beta-Si3N4 in P63/m, (0001) surface, thickness t = 7.3 Å | DFT-PBEsol | E_vac − E_CBM: 3.9 eV; vs observed: Si3N4 (amorphous): electron affinity 2 eV
AlN in Fm-3m, (110) surface, 8.6 Å film | SCAN | E_vac − E_CBM: 3.4 eV; vs observed: AlN (wurtzite, P63mc): electron affinity 1.9 eV (298 K)
BN in P-6m2, isolated sheet, layer count 5 | DFT (LDA) | E_vac − E_CBM: 1.9 eV; vs observed: BN (cubic, F-43m): electron affinity -0.3 eV
cubic K2SiF6 in Fm-3m, (110) surface, thickness t = 8.6 Å | DFT-PBEsol | E_vac − E_CBM: 1.4 eV
KMgSb in P4/nmm, (100) surface, thickness t = 14.5 Å | DFT-PBE | E_vac − E_CBM: 2.6 eV
thenardite (Na2SO4) in Fddd, (001) surface, thickness t = 15.4 Å | WC | E_vac − E_CBM: 1.8 eV
AlAs, (110) surface, thickness t = 6.1 Å | SCAN | E_vac − E_CBM: 5.1 eV; vs observed: AlAs (zincblende, F-43m): electron affinity 3.51 eV (298 K)
zinc-blende ZnS in F-43m, (110) surface, thickness t = 3.8 Å | revPBE+D3 | E_vac − E_CBM: 3.2 eV; vs observed: electron affinity 3.8 eV ((110) face, photoemission ionisation energy minus band gap)
Si3Ge2Sn in Imm2, (100) surface, 8.0 Å layer with hydrogen surface passivation | DFT-r2SCAN | E_vac − E_CBM: 3.5 eV
Ti2N2ClBr, Br_Cl⁰ center in a sheet, 24-atom simulation cell | DFT-PBE (remark: doubtful) | E_vac − E_CBM: 5.6 eV
wurtzite MgTe, (10-10) surface, thickness t = 7.9 Å | DFT (LDA) | E_vac − E_CBM: 3.6 eV
RbSbF6 in R-3, (11-20) surface, thickness t = 3.9 Å | DFT-PBEsol | E_vac − E_CBM: 3.9 eV
HfO2 in P42/nmc, (100) surface, thickness t = 10.8 Å | DFT-r2SCAN | E_vac − E_CBM: 1.8 eV; vs observed: HfO2 (phase not stated): electron affinity 2.7 eV
Bi4Sb2Te9 in C2/m, isolated sheet, 1L | DFT (LDA) | E_vac − E_CBM: 4.7 eV
HfZrSe4 in P21/m, (010) surface, thickness t = 7.9 Å | DFT-PBE | E_vac − E_CBM: 4.4 eV
GeBi2Te4, isolated sheet | DFT-PBEsol (remark: doubtful) | E_vac − E_CBM: 4.8 eV